DFT results

Q: What does DFT-PBEsol give for HfMoSi (space group No. 156)?
A: The room-temperature resistivity is 41.4 μΩ·cm.

Q: What does PET-OMat-S (machine-learned potential) give for wurtzite ZnO (space group P63mc)?
A: The mean κ_lat (T = 300 K) is 47.31 W/(m·K), the basal-plane (⊥ c) lattice thermal conductivity at room temperature is 43.79 W/(m·K), the κL along the c axis at room temperature is 54.34 W/(m·K) and the mean phonon thermal conductivity κph at room temperature, excluding phonon-isotope scattering is 51.87 W/(m·K).
In experiments on ZnO (P63mc), the thermal conductivity is 60 W/(m K) (ceramic, 298 K, 0.5% porosity), the thermal conductivity is 60 W/(m K) (wurtzite, in the basal plane) and the thermal conductivity is 54 W/(m K) (single crystal, along c, 300 K).

Task: estimate the DFT-PBEsol result for ZrTiN₂ (space group No. 187).
Answer: ΔHf -1.80 eV atom⁻¹

Task: estimate the r²SCAN+rVV10 result for Al4PAs3 (space group R3m).
Answer: theoretical band gap 1.68 eV

Task: estimate the DFT-PBEsol result for Be₂ZnCu₃ (space group No. 164).
Answer: average volume per atom 10.5 Å³ per atom

Q: What does rigid-ion Morse (force field) give for cuprite Cu₂O ((001) in-plane biaxial strain of +1.5%)?
A: The average volume per atom is 12.9 Å³ per atom.
Experiment gives unstrained Cu2O (Pn-3m) a volume of 12.96 Å³/atom (diffraction).

Task: estimate the DFT-PBEsol result for Be (space group P63/mmc) (-1.2% uniaxial strain along [0001]).
Answer: room-temperature resistivity 3.3 μΩ·cm
Experiment gives unstrained Be (α hcp, P63/mmc) a resistivity of 4 μΩ cm (293 K).

Task: estimate the DFT-PBEsol result for GaAlN₂ (space group No. 166) ((112̄0) biaxial strain, ε∥ = +2%, ε⊥ = 0).
Answer: elastic strain energy 13.03 meV atom⁻¹ and mean biaxial stress (tension positive) 11.82 GPa

Q: What does DFT-PBEsol give for rocksalt TiN (space group No. 225)?
A: The room-temperature resistivity is 14.2 μΩ·cm.
As measured, TiN (Fm-3m) has a resistivity of 21.7 μΩ cm (face-centred cubic).

Task: estimate the DFT-r2SCAN result for Ti₂TaWN₂ (space group No. 99).
Answer: a-axis length 3.056 Å, c-axis lattice parameter 7.883 Å, mass density 11.02 g/cm³ and ⟨dNN⟩ 2.167 Å

Q: What does DFT (LDA) give for W₂Si₃ (space group No. 139)?
A: The N(E) within ~0.2 eV of EF is 0.565 states/eV per atom.

Q: What does PBE0 give for ScAl₂N₃ (space group No. 156)?
A: The theoretical band gap is 4.96 eV.

Task: estimate the AM05 result for ZrSiC2 (space group P3m1) (remark: doubtful: it includes the strain energy of another functional's geometry).
Answer: ΔHf 0.02 eV atom⁻¹

Q: What does DFT-PBEsol give for body-centered cubic Mo?
A: The Poisson's ratio (Voigt–Reuss–Hill average) is 0.304, the polycrystalline longitudinal sound velocity is 6.582 km/s, the transverse wave speed cT in a polycrystalline solid is 3.492 km/s and the ΘD (elastic) is 467.4 K.
Experiment gives Mo (Im-3m) a Poisson's ratio of 0.293 (bcc), a longitudinal speed of sound of 6.451 km/s (298 K, quasi-isotropic), a transverse speed of sound of 3350 m/s (298 K) and a Debye temperature of 460 K (bcc).

Q: What does DFT-PBE give for AlInSb₂ (space group No. 115) (remark: doubtful: the gap is so narrow that the bands may be inverted)?
A: The electron effective mass m* is 0.02 m0.

Task: estimate the PET-OMat-S (machine-learned potential) result for AlBNP (space group P3m1) (-1% uniaxial strain along [11-20]).
Answer: elastic strain energy 1.247 meV atom⁻¹ and axial stress under uniaxial loading (tensile positive) -3.349 GPa